First-principles data

When monoclinic MgNb$_2$O$_6$ [C2/m, No. 12] is calculated with r²SCAN, the volume is 12 Å³ per atom. When MgNb2O6 (Pbcn) is measured, the volume is 11.31 Å³/atom (diffraction). We ran HSE06 on argutite (GeO$_2$) (under biaxial strain of -1% in the (110) plane) and found that its calculated smallest direct gap is 3.970 eV. In the lab, unstrained GeO2 (rutile, P42/mnm) shows a band gap of 4.68 eV. When tetragonal Ti$_7$Mo [P4/mmm, No. 123] is calculated with HSE06, the formation energy is 0.1 eV per atom. When tetragonal ordered MgGe$_{0.5}$Sn$_{0.5}$ [I4/mmm, No. 139] is calculated with optB86b-vdW, the density of states within about 0.2 eV of the Fermi level is 0.419 states/eV per atom, the mean Fermi velocity is 11.41 10⁵ m/s, the Drude plasma energy (mean over directions) is 9.339 eV, the Drude plasma energy (in the basal plane) is 10.11 eV, the resistivity times mean free path, ρλ (mean over directions) is 7.675 10⁻¹⁶ Ω m² and the resistivity times mean free path, ρλ (in the basal plane) is 6.811 10⁻¹⁶ Ω m².